Calculated properties

formula	symmetry	functional	remark	V/N [Å³ per atom]	lab value
cubic TlCl	#221	PBE0	-	29	volume 29.68 Å³/atom (diffraction)
Cs2PdSe8	I41/acd	r2SCAN meta-GGA	-	35	-
orthorhombic InGdBa$_2$Se$_5$	#36	revPBE	-	32	volume 29.57 Å³/atom (153 K, diffraction)
B$_2$S$_3$-I	-	revTPSS	it relaxed far from the starting structure	34	volume 20.04 Å³/atom (diffraction)
cubic Ir$_2$Lu	#227	vdW-DF-cx	-	17	volume 17.25 Å³/atom (diffraction)
1:2 ordered perovskite Ta$_2$MgBa$_3$O$_9$	-	DFT (PBE)	-	14	volume 13.65 Å³/atom (diffraction)
avicennite (Tl$_2$O$_3$)	-	r²SCAN0	-	14	volume 14.61 Å³/atom (diffraction)
rocksalt ThC	-	HSE06+D3	-	19	-
zircon-type VCeO$_4$	-	DFT (PBEsol)	-	14	volume 14.62 Å³/atom (diffraction)
B1 NbC	-	DFT (PBE)	-	11	volume 11.16 Å³/atom (diffraction)
orthorhombic Au$_3$Tm	#59	DFT (PBEsol)	-	19	volume 18.83 Å³/atom (diffraction)
cubic perovskite ZrBaO$_3$	-	revPBE	-	15	volume 14.73 Å³/atom (diffraction)